Benchmark for C5H9Cl4FeN2 (P21)

Volume. Calculations give 13.03 Å³/atom with r²SCAN+rVV10. Experiment gives 14.27 Å³/atom (300 K, diffraction).